First-principles data

## Ga3AlN4 (P-43m, #215)
GFN1-xTB (tight binding) results
volume per atom: 12.8 Å³ per atom

## ScGe2InTe5 (P3m1, #156), at a pressure of 4 GPa
rev-vdW-DF2 results
N(E) within ~0.2 eV of E_F: 0.421 states/eV per atom

## Co21B6Ge2 (Fm-3m, #225)
GGA-PBE results
magnetic moment: 0.68 μB/atom
experiment: saturation moment per atom = 0.406 μB (Cr23C6 type)

## ZrN (P63/mmc, #194), +1.6% biaxial strain in (0001), no Poisson relaxation
r²SCAN results
remark: doubtful
mean magnitude of the group velocity on the Fermi surface: 4.579 10⁵ m/s

## NaFeF3 (Cmcm, #63)
GGA-PBEsol results
N(E) within ~0.2 eV of E_F: 0.710 states/eV per atom
spin polarization around the Fermi energy: -100 %
largest atomic spin magnetic moment: 3.393 μB
experiment: NaFeF3 (Pnma): ordered moment = 4.246 μB (for Fe, 2 K, neutron powder diffraction)

## SnSi7C8 (Cm, #8), -1.5% axial strain in the [001] direction
GFN1-xTB (tight binding) results
remark: doubtful
CBM effective mass: 0.59 m₀

## WMoTe4 (Pm, #6), +3% (001) biaxial strain
GGA-PBE results
N(E) within ~0.4 eV of E_F: 0.364 states/eV per atom

## TiCu (R-3m, #166)
PET-MAD-S 1.6 (machine-learned potential) results
elastic stiffness c11: 174.2 GPa
elastic stiffness c12: 123.5 GPa
elastic stiffness c13: 99.43 GPa
elastic stiffness c33: 261.2 GPa
elastic stiffness c44: 43.39 GPa

## In3GaSe4 (I-42m, #121), -0.75% axial strain in the [001] direction
GGA-PBEsol results
volume per atom: 25.5 Å³ per atom

## HfTiTaN3 (P3m1)
GGA-PBE results
N(E) within ~0.4 eV of E_F: 0.376 states/eV per atom

## Fe3IrNi2B6 (Amm2, #38)
MACE-MPA-0 (machine-learned potential) results
ΔE_f: -0.22 eV per atom

## K2Zn3N2Te (P6/mmm)
MACE-MPA-0 (machine-learned potential) results
bulk elastic modulus: 38 GPa

## BeZnSTe (Cm), +0.8% biaxial strain in the (001) plane
r²SCAN results
CBM effective mass: 0.45 m₀

## Mg5In (P-62m, #189), +0.75% axial strain in the [0001] direction
GGA-PBE results
average lateral strain: -0.245 %

## AlNbO4 (P-4m2, #115)
GGA-PBE results
volume per atom: 10.1 Å³ per atom

## La2TiFeO6 (R-3, #148)
GGA-PBEsol results
volume per atom: 12.0 Å³ per atom

## Ca2VN3 (C2/c, #15), +1.5% (001) biaxial strain
GGA-PBEsol results
ΔE vs. the undeformed cell: 3.539 meV/atom
average in-plane stress (tensile positive): 2.701 GPa

## YNiCu (Imma, #74)
MACE-MPA-0 (machine-learned potential) results
remark: without LO-TO splitting
highest-frequency Γ mode without LO–TO splitting: 215 cm^-1

## Na2PtO6 (R-3, #148)
HSE results
calculated direct gap E_g,dir: 3.000 eV

## PtCo3SiGe3 (Pm)
vdW-DF2 results
ΔE_f: -0.05 eV per atom

## Hf2TiVO8 (C2/m, #12), -2.4% (001) biaxial strain
GGA-PBEsol results
calculated band gap: 0.00 eV

## Li2La2Ti3O10 (I4/mmm), +1.5% biaxial strain in the (110) plane
GGA-PBEsol results
CBM effective mass: 0.59 m₀

## WZ AlAs, lattice fixed to that of GaAs
PBEsol0 results
calculated band gap: 3.02 eV
experiment: unstrained AlAs (zinc blende, F-43m): band gap = 2.1 eV (photoresponse of surface barrier contact)

## Ag3Cu3Sn2 (Pmm2, #25), [010]–[100] shear strain: +0.75%
GGA-PBE results
N(E) within ~0.2 eV of E_F: 0.282 states/eV per atom
ΔE vs. the undeformed cell: 0.125 meV/atom
shear stress σ_s: 0.300 GPa

## Mg2PdAg (P4/mmm), +3.6% biaxial strain in the (110) plane
GGA-PBE results
remark: without LO-TO splitting
highest-frequency Γ mode without LO–TO splitting: 251 cm^-1

## Sr3Zr2RuO9 (P4/mmm, #123)
HSE results
calculated band gap: 0.00 eV

## BiSbS3, ultrathin sheet
HSE06@PBE results
calculated direct gap E_g,dir: 1.448 eV

## Ba2SrTi3O9 (Pmm2), +1% uniaxial strain along [100], other dimensions held
r²SCAN results
ΔE vs. the undeformed cell: 1.004 meV/atom
longitudinal stress in uniaxial tension (+) or compression (−): 2.991 GPa

## Ga4As3Sb (Cm, #8)
GGA-PBEsol results
volume per atom: 24.1 Å³ per atom

## BaCaZr2O6 (Cmcm, #63)
rigid-ion Morse (force field) results
frequency of the lowest Γ-point optical mode (negative values denote imaginary frequencies): 67.10 cm^-1

## TiHfSi (P63/mmc, #194), +2.4% biaxial strain in (0001), no Poisson relaxation
PET-OMAD-S (machine-learned potential) results
ΔE vs. the undeformed cell: 19.49 meV/atom
average in-plane stress (tensile positive): 7.549 GPa

## B2NP (R3m, #160), +1.6% biaxial strain in (11-20), no Poisson relaxation
GGA-PBEsol results
frequency of the lowest Γ-point optical mode (negative values denote imaginary frequencies): 292.7 cm^-1